First-principles data

crystal	space group	case	theory	remark	result	lab value
thoreaulite (Ta2SnO6)	-	chromium at the tantalum position, site fraction 1/8	HSE06	doubtful: differences from other cells or methods may come from unequal k-meshes, smearings or other settings	maximum local spin moment 1.733 μB	-
Fe5GaAl4	P4/mmm	(101) surface, 8.4 Å film	PBEsol	-	maximum local spin moment 2.697 μB; mean density of states in a window of roughly ±0.2 eV centred on E_F 0.783 states/eV per atom; degree of spin polarisation around E_F -17.14 %	-
HfV2SnS8	No. 6	-	HSE06+D3(BJ)	-	maximum local spin moment 1.133 μB	-
Rb2VBr6	No. 225	-	HSE06	-	maximum local spin moment 1.094 μB	-
Ba2UMnO6	No. 225	-	r²SCAN	-	maximum local spin moment 4.385 μB	-
Pb4SeTe3	No. 47	neutral lead vacancy (site 3 of 3), supercell of 32 atoms	HSE06	-	maximum local spin moment 0.209 μB	-
CdMn2Br6	P-31m	-	HISS	-	maximum local spin moment 4.696 μB	-
TiMnO4	P2/c	(001) surface, 7.3 Å film	LDA+U+SOC	not the ground state	maximum local spin moment 3.021 μB; largest absolute orbital contribution to an atom's magnetic moment 0.027 μB	-
Ho2CF2	-	(11-20) film, ca. 7 Å thick, outermost holmium exchanged for yttrium	HSE06	-	maximum local spin moment 3.959 μB	-
La2FeAlO6	No. 87	-	PBEsol+SOC	not the ground state	maximum local spin moment 3.953 μB; largest absolute orbital contribution to an atom's magnetic moment 0.020 μB	-
fluorite plutonium dioxide	-	-	PBEsol+U	-	maximum local spin moment 3.847 μB	-
CuCrO2	C2/m	-	r²SCAN	-	maximum local spin moment 2.808 μB	CuCrO2 (R-3m): ordered moment = 2.8 μB (single crystal, for Cr, 5 K, neutron diffraction)
VNbO4	No. 88	(001) facet, t_film = 12.6 Å	r2SCAN+D3(BJ)-ATM	-	maximum local spin moment 1.626 μB	-
Ba4CeMn3O12	R-3m	P substituting for O (6-fold site), 1 in 36	PBEsol	not the ground state	maximum local spin moment 2.315 μB	-
delafossite LaCuO2	-	tungsten at the copper position, site fraction 1/8	mBEEF	doubtful: differences from other cells or methods may come from unequal k-meshes, smearings or other settings	maximum local spin moment 0.810 μB	-
FrNiBr3	No. 194	-	r²SCAN	-	maximum local spin moment 1.551 μB	-
Rb2VCl3F	Immm	(100) surface, 4.2 Å film	HISS	not the ground state	maximum local spin moment 2.324 μB	-
Na4MoN2O2	No. 2	fluorine at the oxygen position (4-fold site), site fraction 1/8	HSE06	doubtful: differences from other cells or methods may come from unequal k-meshes, smearings or other settings	maximum local spin moment 0.342 μB	-
SrMnF6	No. 166	-	PBEsol	-	maximum local spin moment 2.478 μB	-
Ag2FeGeSe4	No. 6	-	SOGGA	-	maximum local spin moment 3.164 μB	-
wolframite-type indium vanadate	No. 13	phosphorus at the indium position, site fraction 1/4	r²SCAN	doubtful	maximum local spin moment 1.513 μB	-
Gd2O3	-	(11-20) film, about 7 Å thick	PBEsol+SOC	-	maximum local spin moment 6.734 μB; largest absolute orbital contribution to an atom's magnetic moment 0.023 μB	-
RbUAuSe3	Cmcm	-	HSE06	-	maximum local spin moment 1.954 μB	-
CsNiC2N2Cl	No. 139	-	WC	-	maximum local spin moment 1.487 μB	-
ilmenite lithium niobate	-	iridium at the niobium position, site fraction 1/8	r²SCAN	doubtful	maximum local spin moment 0.955 μB	-
ScMn6Sn6	P6/mmm	Sb substituting for Sn (site 3 of 3), 1 in 18	PBEsol	-	maximum local spin moment 2.263 μB	-
MnSn2	I4/mcm	-	PBEsol	-	maximum local spin moment 2.260 μB	ordered moment = 2.36 μB (CuAl2 (C16) type, for Mn, 77 K, neutron diffraction)
LaOH	No. 216	neutral lithium interstitial defect, supercell of 24 atoms	AM05	-	maximum local spin moment 0.061 μB	-
NaFeAlH6	P312	neutral F interstitial, 72-atom cell	mTASK	doubtful: the cell's symmetry or starting geometry may have kept it from a lower structure	maximum local spin moment 0.191 μB	-
Co2ZnSi	-	(110) film, approximately 11 Å thick, indexed in the ordered unit cell, with Ni on the outermost Co sites	HSEsol	doubtful	maximum local spin moment 1.248 μB	-
chromium(II) bromide (CrBr2)	No. 136	(001) facet, t_film = 7.5 Å	vdW-DF2	-	maximum local spin moment 3.815 μB	-
LaCu2F6	No. 12	(110) facet, t_film = 14.7 Å	PBEsol	-	maximum local spin moment 0.462 μB	-